Calculated properties

Formula	Space group	System	Theory	Remark	Result	measured
MnAu2	C2/m	-	DFT (r2SCAN)	-	magnetization M 0.00 μ_B/atom	MnAu2 (I4/mmm): saturation moment per atom = 1.16 μB (in a saturating field, field-induced ferromagnetic state, above 20 kOe)
C6H3Cl3	C2/c	-	r2SCAN+D3(BJ)	-	average electron effective mass 3.75 m0	-
SrCa2Ga4O9	R32, no. 155	-	MACE-MPA-0+D3(BJ) (machine-learned potential)	-	atomic volume 11.8 A^3/atom	-
La2PdCuO6	R-3, no. 148	-	DFT-PBEsol	-	density of states within about 0.2 eV of the Fermi energy 0.490 states/eV per atom	-
ErNiSb	F-43m, no. 216	at the lattice parameters of ErNiBi	DFT (r2SCAN)	-	magnetization M 1.00 μ_B/atom	-
CuAu2AgIn2	R3m	-	r2SCAN+rVV10	doubtful: it includes the strain energy of another functional's geometry	formation energy from the elements -0.04 eV per atom	-
AgGaSe2	Ibam, no. 72	-	r2SCAN+D4	-	hole conductivity effective mass (directional harmonic mean) 0.901 m0	-
In6GaP2Sb5	R3m	on the lattice of In6GaAs2Sb5	DFT (r2SCAN)	-	mean distance to the closest neighbouring atom 2.705 Å; mean bond length between the P site and its 4 nearest neighbours 2.637 Å	-
URuSn5	P4/mmm, no. 123	-	DFT-PBEsol	-	atomic volume 22.5 A^3/atom	-
InB2NAs2	P3m1	-	hybrid DFT (HSE06)	-	computed Eg 0.00 eV	-
CsFeI3	P63/mmc, no. 194	in the ferromagnetic phase	DFT-PBEsol	-	atomic volume 36.4 A^3/atom	-
AgAlGeSe4	I-4, no. 82	-	mBEEF	-	formation energy from the elements -0.53 eV per atom	-
SrCd2N2	P-3m1, no. 164	-	PET-MAD-S 1.6 (machine-learned potential)	without LO-TO splitting	maximum zone-center phonon frequency (no LO-TO splitting) 363 cm^-1	-
CrPt9Au2	P4/mmm	-	MACE-MPA-0 (machine-learned potential)	-	formation energy from the elements -0.05 eV per atom	-
L21 TiCo2Al	-	-	LAK	doubtful	density of states within about 0.2 eV of the Fermi energy 0.294 states/eV per atom; mean magnitude of the group velocity on the Fermi surface 4.807 10⁵ m/s; spin polarization near EF 88.54 %; largest atomic spin magnetic moment 1.017 μ_B	ordered moment = 0.35 μB (for Co)
Sn2Ge3SSe4	R3m	+1.2% biaxial strain in the (10-10) plane	MACE-MPA-0 (machine-learned potential)	-	strain-induced change in total energy 0.851 meV per atom; average in-plane stress (tensile positive) 0.463 GPa	-